First-principles data

formula & symmetry & method & result & experimental value \\
\hline
Li2PdPb & F-43m & r2SCAN & net spin moment 0.00 μB per atom & - \\
K$_{3}$NaF$_{4}$ & Pm$\bar{3}$m, No. 221 & HSE06 & calculated energy band gap 7.86 eV & - \\
CsCuHfSe$_{3}$ & Cmcm, No. 63 & r2SCAN+rVV10 & mass density 6.51 g/cm^3; atomisation energy per atom 4.60 eV per atom & - \\
Ti$_{2}$W & I4/mmm, No. 139 & BEEF-vdW & mass density 9.29 g/cm^3; DOS(E$_{F}$) 1.82 per eV per atom & - \\
PrNi$_{2}$Ge$_{2}$ & I4/mmm, No. 139 & r2SCAN & cell volume per atom 16.9 Å^3/atom & volume 16.77 Å³/atom (diffraction) \\
Cs$_{2}$Zn$_{2}$AsP & P$\bar{6}$m2, No. 187 & r2SCAN+rVV10 & ΔE$_{f}$ -0.55 eV per atom & - \\
BiAuO$_{3}$ & Pnma, No. 62 & r2SCAN & energy above the convex hull of competing phases 37 meV atom⁻¹ & - \\
FeSbSe & P21/c & HSE06 & calculated energy band gap 1.17 eV & - \\